Formula & Symmetry & Case & expt. & Functional & Remark & Result \\
\hline
InGa3PSb3 & P3m1 & - & - & GAM & - & heat of formation -0.07 eV/atom \\
CsIrTe$_2$ & P$\bar{3}$m1 & - & - & PBEsol & - & G$_{VRH}$ 28.65 GPa; Hill-averaged Young's modulus 72.31 GPa; elastic tensor component C$_{11}$ 105.5 GPa; elastic tensor component C$_{12}$ 36.08 GPa; elastic tensor component C$_{13}$ 27.55 GPa \\
CaPtSn & P4/nmm & - & - & r²SCAN & - & heat of formation -0.82 eV/atom \\
FrRb2TaO4 & I-42m & +2% biaxial strain in the (001) plane, other dimensions held & - & r2SCAN+D3(BJ)-ATM & - & average high-frequency dielectric constant 2.678; long-wavelength index of refraction (isotropic average) 1.636; birefringence (n$_e$ − n$_o$) 0.004 \\
AlBP$_2$ & R3m & at 6 gigapascals & - & r²SCAN & - & cell volume per atom 15.2 A^3/atom \\
YBiO$_4$ & P2/c & - & - & SCAN+rVV10 & doubtful: it includes the strain energy of another functional's geometry & heat of formation -2.26 eV/atom \\
MoN2 & P63/mmc & +2.4% uniaxial strain along [1-100] & - & r²SCAN & - & calculated smallest valence-to-conduction band gap at the same k-point 1.214 eV \\
LuScZnIn & I4/mmm & (110) plane strained biaxially by -3% & - & r²SCAN & - & cell volume per atom 21.0 A^3/atom \\
NiAl$_2$ & P$\bar{6}$2m & - & - & LDA & - & cell volume per atom 12.8 A^3/atom \\
Ti2Cu3Ga & P4/mmm & on the lattice of Ti2Ru3Ga & - & r2SCAN+SOC & - & maximum spin magnetic moment on a single atom 0.596 μ_B; maximum absolute site-resolved orbital moment m$_{orb}$ 0.005 μ_B \\
Mg$_2$Lu$_2$Zr & I4/mmm & - & - & PBEsol & - & B$_0$ 52 GPa \\
Cu$_4$TiSe$_4$ & I$\bar{4}$2m & using the Cu$_4$TiS$_4$ cell parameters & Cu4TiSe4 (cubic, sulvanite-related 2x2x2 superstructure, F-43c): band gap 1.15 eV (film, spectroscopic ellipsometry) & HSE06 & - & calculated band gap E$_g$ 2.04 eV \\
Ga$_2$AlB$_2$N$_5$ & Cm & - & - & r²SCAN & without LO-TO splitting & top zone-centre optical mode 1032 1/cm \\
TiIr$_5$ & Cmmm & - & - & HSE06 & - & calculated band gap E$_g$ 0.00 eV \\
In2TeS & Pmn21 & +2.4% uniaxial strain along [001] & - & PET-OMAD-S (machine-learned potential) & - & ΔE vs. the undeformed cell 3.305 meV atom⁻¹; uniaxial stress σ (positive in tension) 1.627 GPa \\
BaPO3 & C2/m & - & - & r²SCAN & - & heat of formation -2.16 eV/atom \\
Nb3Ir & Pm-3n & - & - & LDA & - & average DOS within approximately ±0.4 eV of the Fermi level 0.770 states/eV per atom \\
Ta$_2$Pd & P4/nmm & - & - & r²SCAN & - & electron-phonon resistivity at 300 K 22.6 uOhm cm \\
Cs3KLi2P2 & Pm & - & - & SOGGA11 & - & calculated smallest valence-to-conduction band gap at the same k-point 1.531 eV \\
4H-SiC & P6$_3$mc & initial space group P63mc & SiC (3C, F-43m): smallest direct gap 6.0 eV (298 K) & HSE06 & - & calculated smallest valence-to-conduction band gap at the same k-point 4.405 eV \\
Ca2AgIn & P4/mmm & - & - & HSE06 & doubtful & average band velocity magnitude at E$_F$ 5.818 10⁵ m/s \\
Li$_2$Ba$_2$SbBi & P$\bar{6}$m2 & - & - & HSE06 & - & calculated band gap E$_g$ 1.19 eV \\
CaPd$_3$B & P4mm & - & - & PBEsol & - & cell volume per atom 15.2 A^3/atom \\
VMo$_3$ & P4/mmm & - & - & MACE-MPA-0 (machine-learned potential) & - & lowest zone-centre optic mode frequency (negative when imaginary) 174.4 1/cm \\
Y$_2$ScCu & P4mm & - & - & r2SCAN+SOC & - & average DOS within approximately ±0.2 eV of the Fermi level 1.336 states/eV per atom; average band velocity magnitude at E$_F$ 2.353 10⁵ m/s \\
LaK$_{2}$RbBr$_{6}$ & R3 & - & - & rSCAN & doubtful: it includes the strain energy of another functional's geometry & heat of formation -2.20 eV/atom \\
Ca$_2$PdO$_4$ & Cmmm & - & - & r²SCAN & - & m$_e$* 1.41 m_e \\
Hf$_3$InN & Pm$\bar{3}$m & - & - & HISS & without LO-TO splitting & top zone-centre optical mode 445 1/cm \\
Pb$_6$CdSe$_7$ & I4/mmm & (110) plane strained biaxially by +1% & - & r²SCAN & - & cell volume per atom 29.2 A^3/atom \\
LiYRhSb & F$\bar{4}$3m & - & - & PBEsol & - & heat of formation -0.87 eV/atom \\
ZrNbZn & I4mm & - & - & PET-MAD-S 1.6 (machine-learned potential) & - & G$_{VRH}$ 32.95 GPa; Hill-averaged Young's modulus 89.50 GPa; elastic tensor component C$_{11}$ 154.4 GPa; elastic tensor component C$_{12}$ 69.59 GPa; elastic tensor component C$_{13}$ 88.77 GPa; elastic tensor component C$_{33}$ 142.9 GPa \\
Zr$_4$Sn$_2$CN & P$\bar{3}$m1 & - & - & r²SCAN & - & basal-plane ρ$_e$-ph at 300 K 15.42 uOhm cm; phonon-limited electrical resistivity ρ$_c$ at 300 K 54.74 uOhm cm; electron-phonon coupling constant λ 0.434; conduction-electron mean free path at 300 K 7.389 nm \\